First-principles data

| Crystal | Symmetry | Case | Theory | Cell volume per atom [Å³/atom] | measured |
|---|---|---|---|---|---|
| CaMg7O8 | P3m1, #156 | - | BEEF-vdW | 12.9 | - |
| BiSb3S6 | Cm | - | PET-OMAD-S+D3(BJ) (machine-learned potential) | 23.1 | - |
| RbBaBO3 | C2/m, #12 | - | DFT (PBEsol) | 16.1 | - |
| Al2B | P-3m1 | - | PET-OMat-S (machine-learned potential) | 12.8 | - |
| scheelite zirconium germanate | - | under biaxial strain of -1.6% in the (100) plane | r2SCAN meta-GGA | 10.3 | unstrained ZrGeO4 (I41/a): volume = 10.41 Å³/atom (diffraction) |
| InGaAlAs3 | P3m1, #156 | uniaxially strained by +3% along [0001] | r2SCAN+D3(BJ) | 24.8 | - |
| Sc2AsO | R-3m, #166 | - | TM | 15.3 | - |
| Zr2N2O | I4/mmm | +0.8% biaxial strain in the (001) plane | SevenNet-l3i5 (machine-learned potential) | 18.5 | - |
| Ir2PdPtO8 | Immm | - | vdW-DF | 11.5 | - |
| In2Ga3AsP4 | Imm2, #44 | - | r2SCAN meta-GGA | 22.8 | - |
| TaAgPd | Ama2, #40 | - | SevenNet-0 (machine-learned potential) | 16.8 | - |
| Nb2GaAl3 | R-3m, #166 | under 6 GPa pressure | MACE-MPA-0 (machine-learned potential) | 15.5 | - |
| K2OsO2Br3Cl | Fmm2, #42 | - | r2SCAN meta-GGA | 26.5 | - |
| Rb2BrI | R-3m | - | r2SCAN meta-GGA | 45.9 | - |
| InGa5As5Sb | P3m1, #156 | - | HISS | 24.3 | - |
| GaAlN2 | R3m, #160 | - | DFT-LDA | 10.6 | - |
| germanium disulfide | P21/c, #14 | - | DFT-LDA | 22.2 | GeS2 (I-42d): volume = 22.88 Å³/atom (diffraction) |
| BaO3 | Aea2, #41 | under 7.5 GPa pressure | optB88-vdW | 15.1 | - |
| Zn4S2SeTe | I-42m | - | r2SCAN meta-GGA | 22.4 | - |
| Cs2LiBiBr6 | Fm-3m | - | WC | 34.4 | - |
| SnSi4C5 | P3m1, #156 | - | DFT (PBEsol) | 11.4 | - |
| In2Ga2AlP5 | I-4m2, #119 | - | PET-OMat-S (machine-learned potential) | 23.0 | - |
| Sn4SiGe5 | Cm | - | HSE06 hybrid DFT | 27.1 | - |
| Al3GaS4Te2 | Cm, #8 | - | MS1 | 26.3 | - |
| SrSnO3 | Cmcm | - | r2SCAN meta-GGA | 13.2 | SrSnO3 (Pnma): volume = 13.07 Å³/atom (diffraction) |
| TiCu | Pmma, #51 | - | DFT (PBEsol) | 13.7 | TiCu (P4/mmm): volume = 14.08 Å³/atom (diffraction) |
| Al4PAsSb2 | Pmm2, #25 | - | DFT (PBEsol) | 25.2 | - |
| 3R-copper aluminum oxide | - | - | DFT-LDA | 9.6 | volume = 10.04 Å³/atom (diffraction) |
| MgSn3Se4 | Cmmm | - | DFT (PBEsol) | 25.0 | - |
| AgAuS2 | C2/m, #12 | - | HISS | 22.3 | - |
| MgCdSe2 | P-4m2, #115 | - | PET-OMAD-S+D3(BJ) (machine-learned potential) | 26.3 | - |
| half-Heusler LiZnAs | F-43m | at 6 GPa | PET-OMat-S (machine-learned potential) | 16.1 | - |